rock-salt GaN (Fm-3m) | hybrid DFT (HSE06) | calculated band gap Eg 1.6 eV [measured: GaN (hexagonal, P63mc): band gap 3.4 eV]
Y3SbTe6, 2D slab | hybrid DFT (HSE06) | calculated band gap Eg 1.7 eV
MgO, 2D slab | hybrid DFT (HSE06) | calculated band gap Eg 4.3 eV
rutile (TiO2) | GW (G0W0 from PBE) | calculated band gap Eg 3.1 eV [measured: band gap 3.0 eV (rutile, bulk)]
Ge2SiN4 (P2_1/m), -3% biaxial strain in the (001) plane | DFT-PBE | calculated band gap Eg 2.9 eV
Mn2Ta2O7 (Fd-3m), no spin | DFT (LDA) | calculated band gap Eg 0.0 eV
Sn3GeSSe2Te, 2D slab | hybrid DFT (HSE06) | calculated band gap Eg 1.4 eV
BN (F-43m) | WC | calculated band gap Eg 4.4 eV [measured: band gap 6.4 eV (zincblende, 300 K, indirect)]
MgZn3O4 (I-42m), +3% biaxial strain in the (100) plane | HSE06@PBE | calculated band gap Eg 2.8 eV [measured: Mg0.25Zn0.75O (alloy, wurtzite, P63mc): band gap 3.8 eV (film, 300 K, optical absorption)]
ScBi2GaO6 (R-3), -3% biaxial strain in the (0001) plane | hybrid DFT (HSE06) | calculated band gap Eg 3.6 eV
WS2 (P6_3/mmc) | DFT (r2SCAN) | calculated band gap Eg 1.0 eV [measured: band gap 1.35 eV (2H)]
BaSrHf2O6 (P4/mmm) | HSE06@PBE | calculated band gap Eg 5.4 eV
In2SeS (P-6m2) | r2SCAN+rVV10 | calculated band gap Eg 1.0 eV
PtNiCu2Al4 (Pmmm), -3% biaxial strain in the (001) plane | DFT-PBE | calculated band gap Eg 0.0 eV
AlB2N3 (Imm2), +1.5% shear strain between [010] and [001] | PBE+D3(BJ) | calculated band gap Eg 3.1 eV
Rb4WS4 (P-43m) | DFT-PBEsol | calculated band gap Eg 0.0 eV
AuNiPdSn (P3m1), +1.2% biaxial strain in the (11-20) plane | DFT (r2SCAN) | calculated band gap Eg 0.0 eV
Pt5TlAs (P4/mmm) | DFT-PBE | calculated band gap Eg 0.0 eV
marcasite-type RuP2 (Pnnm) | DFT-PBEsol | calculated band gap Eg 0.5 eV [measured: optical gap 0.8 eV (single crystal, 298 K, contains 0.85 wt% Sn from flux, optical absorption edge)]
Na3LiZn2S4 (Imm2), at 10 GPa | DFT-PBEsol | calculated band gap Eg 1.8 eV
wurtzite GaP (P6_3mc), +5.4% shear strain between [0001] and [11-20] | PBE0 | calculated band gap Eg 2.7 eV [measured: GaP (wurtzite, P63mc): band gap 2.13 eV (nanostructure, 4 K)]
Li2Al2SiGe3O12 (P1), +1.6% uniaxial strain along [100], other dimensions held | HSE06@PBE | calculated band gap Eg 5.4 eV
orthorhombic NiGe, -2% biaxial strain in the (001) plane | DFT-PBEsol | calculated band gap Eg 0.0 eV
SiO2 (C2), -1% uniaxial strain along [010] | PBE0 | calculated band gap Eg 8.3 eV [measured: unstrained SiO2 (amorphous, fused silica): band gap 9.0 eV (298 K)]
beta′-AgZn (Pm-3m), +2.25% shear strain between [001] and [110] | PW91 | calculated band gap Eg 0.0 eV [measured: unstrained AgZn (phase not stated): band gap 0 eV (metallic, no gap)]
gamma-Ge3N4 (Fd-3m) | mBJ | calculated band gap Eg 3.5 eV
Al3NP2 (P3m1), -3% biaxial strain in the (0001) plane | B3LYP | calculated band gap Eg 1.2 eV
auricupride (AuCu3), -1.6% biaxial strain in the (001) plane | DFT (r2SCAN) | calculated band gap Eg 0.0 eV [measured: unstrained AuCu3 (Pm-3m): band gap 0 eV (a metal, no gap)]
Cs2SnI6 double perovskite, +0.75% biaxial strain in the (001) plane | HSEsol | calculated band gap Eg 0.6 eV
Al2PAs (R3m) | DFT (r2SCAN) | calculated band gap Eg 1.7 eV
In2ScAlO6 (I4/m), at 4 GPa | TASK | calculated band gap Eg 1.7 eV
AsI3 (P6_3) | HSE06@PBE | calculated band gap Eg 2.7 eV [measured: AsI3 (R-3): band gap 2.31 eV (90 K, indirect, optical absorption)]